Simulation summary

AlTi6Zn (space group P4/mmm, #123) was studied in r2SCAN, where its EFG Vzz (Zn) equals 0.09 ×10²¹ V/m², its EFG asymmetry parameter η at the Zn site equals 0.00, its Zn quadrupolar coupling magnitude equals 0.271 MHz, its highest Zn NQR frequency equals 0.081 MHz, its EFG Vzz (Al) equals -0.28 ×10²¹ V/m² and its EFG asymmetry parameter η at the Al site equals 0.00. Ba4LaSr15 (space group P4/mmm, #123) was studied in r2SCAN, where its mean atomic volume equals 57 Å³ per atom. Within r2SCAN, AgPdSc4 (space group F-43m, #216) is found to have an unscreened Drude ħω_p of 1.49 eV, a position of the lowest plasmon resonance of 11.65 eV, a Q_LSP (−ε′/ε″) at 633 nm of 0.02, a solar absorptance of an opaque sample of 45 %, a visible transmittance T_vis at a film thickness of 10 nm of 25 % and an avg. Im ε_inter for λ from 800 to 2500 nm of 31. Within r2SCAN+rVV10, Br6PbTlY (space group P-31c, #163) is found to have an electron eff. mass (ab plane) of 2.4 m₀ and an effective electron mass in the c direction of 1.6 m₀. Within r2SCAN, SrNiP (space group P63/mmc) is found to have a width of the hyperbolic region of 0.89 eV and an avg. Im ε_inter for λ from 800 to 2500 nm of 15. Within r2SCAN+rVV10, CeSe6Tl3Y2 (space group C2/m, #12) is found to have a mn* at 4° to the bc-plane normal of 5.3 m₀, an electron effective mass at 4° from the c axis of 7.5 m₀ and an electron effective mass along the b axis of 9.7 m₀. K2C2 (potassium carbide) (space group I41/acd, #142) was studied in r2SCAN, where its mean atomic volume equals 26 Å³ per atom. Experimentally, it has a volume of 26.00 Å³/atom (diffraction). Within r2SCAN, AlGa2Rh3 (space group P4/mmm, #123) is found to have a R at λ = 450 nm of 46 %, a R at λ = 550 nm of 43 %, a R at λ = 633 nm of 43 % and a R at λ = 650 nm of 44 %.